Simulation summary

Q: What does HSE06@PBE give for a neutral O monovacancy (VO) (site 4 of 8) in monoclinic AlGa$_3$GeO$_8$ in #8 (26-atom supercell)?
A: The calculated max. energy gap near E$_F$ is 3.629 eV and the calculated electronic gap between occupied and empty levels is 3.629 eV.

As measured, MoS2Se2W (alloy, P63/mmc) has an optical gap of 1.74 eV (nanostructure, UV-Vis absorbance).
Task: estimate the HSEsol result for trigonal MoS$_2$Se$_2$W in #156.
Answer: calculated max. energy gap near E$_F$ 1.132 eV and calculated electronic gap between occupied and empty levels 1.132 eV

Q: What does r2SCANh give for Te substituting for Cl in ScCl3 in R-3 (under +1.5% of biaxial strain in the (0001) plane, 1 in 24) (remark: doubtful)?
A: The calculated max. energy gap near E$_F$ is 1.913 eV.

Task: estimate the HSE06@PBE result for ordered ZnS0.25Se0.25Te0.5 in Amm2, #38.
Answer: calculated max. energy gap near E$_F$ 1.636 eV and calculated electronic gap between occupied and empty levels 1.636 eV